Simulation summary

Crystal, Space group, System, Method, Remark, Result, experiment
(001)-oriented C49-titanium disilicide surface, -, 7.1 Å thick film, DFT-PBEsol, -, density of states within about 0.2 eV of the Fermi energy 0.447 states/eV per atom, -
HfZr₂TiN₄, Cmmm, "point defect C_{N} (next to 2 Hf, 2 Ti and 2 Zr), 6.25% C-doped", DFT-PBE, -, unit cell dimension a 6.381 Å; b-axis lattice constant 9.044 Å; c-axis lattice parameter 3.203 Å; average distance from the dopant site to its 6 nearest neighbors 2.234 Å; change in cell volume per atom 0.415 %, -
OsRuAl4, C2/m, "(110) surface, 5.9 Å film", DFT (LDA), -, work function 4.5 eV, -
α-germanium selenide, -, "freestanding sheet, 3-layer slab", PBE0@PBE, -, ionization energy 5.1 eV, "GeSe (orthorhombic layered, Pnma): ionisation energy 5.48 eV (XPS)"
WCrS2Se2, P3m1, "neutral Cr-on-W antisite, 24-atom cell, from the pure elements", DFT (LDA), doubtful: it includes the strain energy of another functional's geometry, E_form 0.4 eV, -
(110)-oriented cubic indium phosphide surface, F4̄3m, 8.4 Å thick film, PBE+D3(BJ), -, ionization energy 5.3 eV, "ionisation energy 5.85 eV ((110) face, photoemission)"
GeSi₂C₂Sn, I4̄m2, "point defect As_{Sn}, on 1 of 5 sublattice sites", DFT-PBE, -, density of states within about 0.4 eV of the Fermi energy 0.130 states/eV per atom, -
selenium, P3₁21, "point defect Cl_{Se}, 1-in-27 doping, with -0.8% equibiaxial strain parallel to (0001)", DFT (LDA), doubtful, net magnetic moment of the simulation cell (spin only) 0.109 μ_B; largest atomic spin magnetic moment 0.012 μ_B, -
Li2CrO3, C2/c, "(001) surface, 9.3 Å film", DFT-PBE, -, total magnetic moment per atom 0.3 Bohr magnetons per atom, -
chalcostibite CuSbS2, Pnma, "(010) surface, 9.6 Å film", DFT-PBE, -, electron affinity 4.3 eV, CuSbS2 (Pnma): electron affinity 3.43 eV (XPS)
δ′-dititanium nitride, -, "point defect Hᵢ⁰, Ti-rich limit, 30-atom supercell", DFT (LDA), doubtful: it includes the strain energy of another functional's geometry, E_form -1.0 eV, -
MgZnO₂, R3m, "point defect V_{O}⁰ (next to 1 Mg and 3 Zn), +3% equibiaxial strain in (0001) ∥ cubic {111}, supercell size: 28 atoms, pure elemental reservoirs", SevenNet-l3i5 (machine-learned potential), -, E_form 4.7 eV, -
scheelite-type PbWO4, I41/a, "(001) surface, 9.2 Å film", HSE06@PBE, -, calculated E_g 4.7 eV, bulk PbWO4 (I41/a): optical gap 4.3 eV (exciton peak from polarized reflectivity)
GeBiSbTe₄, R3m, "freestanding sheet, 1 layer thick", PET-OMAD-S (machine-learned potential), doubtful: it includes the strain energy of another functional's geometry, ΔH_f -0.1 eV atom⁻¹, -
CaHfIrZn, F4̄3m, -, DFT-PBEsol, -, C44 35.97 GPa; Hill-averaged Poisson ratio 0.366; aggregate compressional wave velocity V_P 3.921 km/s; isotropic aggregate V_S 1.802 km/s; Debye temperature (elastic) 229.4 K, -
ZrGeTe₄, Cmc2₁, "point defect Bi_{Te} (site 1 of 4), on 1 of 24 sublattice sites", PET-OMAD-S+D3(BJ) (machine-learned potential), -, ΔE_sub 0.7 eV, -
(001)-oriented tin disulfide surface, Fd3̄m, 5.2 Å thick film, DFT-PBE, -, electron affinity 4.6 eV, "SnS2 (2H polytype, hexagonal layered, P-3m1): electron affinity 4.16 eV (single crystal, (001) face, 300 K, IPES and XPS secondary electron cut-off)"
Cd3Zn2S3Se2, R3m, "(11-20) surface, 6.1 Å film", DFT-PBEsol, -, electron affinity 4.0 eV, -
cubic strontium titanate, -, "point defect V_{Sr}⁰, supercell of 35 atoms", DFT-PBE, -, average outward relaxation of the first-neighbor shell around the defect 0.074 Å; max. displacement of host atoms 0.086 Å, -
boron nitride, P6̄m2, "freestanding sheet, 2-layer slab", DFT-PBEsol, doubtful, ionization energy 5.9 eV, -
TiMoSeTe₃, P3m1, "point defect P_{Te} (site 1 of 3), on 1 of 12 sublattice sites", DFT (LDA), -, density of states within about 0.4 eV of the Fermi energy 0.440 states/eV per atom, -
3R-molybdenum diselenide, -, -, HSE06@PBE, -, calculated minimum direct band gap 2.152 eV, "MoSe2 (2H, P63/mmc): smallest direct gap 1.69 eV (single crystal, 77 K, A exciton series limit, E perpendicular to c, exciton absorption series)"
CoPd, P6̄m2, -, DFT-PBEsol, -, density of states within about 0.2 eV of the Fermi energy 1.000 states/eV per atom; mean carrier speed at the Fermi energy 3.430 10⁵ m/s; spin polarisation in the vicinity of the Fermi level -73.10 %; largest atomic spin magnetic moment 1.959 μ_B, "CoPd (alloy, Fm-3m): ordered moment 2 μB (for Co, neutron diffuse scattering)"
InGa2Al3Sb6, C2, "(100) surface, 6.7 Å film", DFT-PBE, -, electron affinity 4.6 eV, -
Sn₂SeTe, R3̄m, "point defect Bi_{Sn}, on 1 of 14 sublattice sites", DFT (r2SCAN), -, calculated energy separation between the highest filled and lowest empty states 0.000 eV, -
orthorhombic platinum silicide, Pnma, "point defect Sb_{Si}, 12.5% Sb-doped", DFT-PBEsol, -, density of states within about 0.4 eV of the Fermi energy 0.288 states/eV per atom, -
VReSi₄, -, "thin (100)-oriented layer, ~8 Å thick ({001} of the parent tetragonal lattice)", DFT (r2SCAN), -, work function 4.5 eV, -
TiGeSi, F222, -, DFT-PBE, -, unit cell dimension a 4.940 Å; b-axis lattice constant 8.462 Å; c-axis lattice parameter 8.705 Å; mass density 5.424 g/cc; mean NN distance 2.599 Å; smallest interatomic separation 2.598 Å, -
LuScTi₂O₇, C2, -, DFT-PBEsol, -, Voigt–Reuss–Hill shear modulus 44.58 GPa; polycrystalline Young's modulus (Hill) 120.6 GPa; Hill-averaged Poisson ratio 0.353, -
rhombohedral CrCl3, R-3, "sheet, 1 layer", rev-vdW-DF2, -, cleaving energy 0.2 J/m2, -
(110)-oriented CeCuBi surface, F4̄3m, 4.8 Å thick film, DFT-PBE, doubtful, total magnetic moment per atom 0.3 Bohr magnetons per atom, -
KH₂OBrCl₂, Pc, -, DFT-PBEsol, doubtful: the cell and its end members may not have kept one structure, excess enthalpy over a mechanical mixture of Pc KH₂OBr₃ and Pc KH₂OCl₃ -40.27 meV per atom, -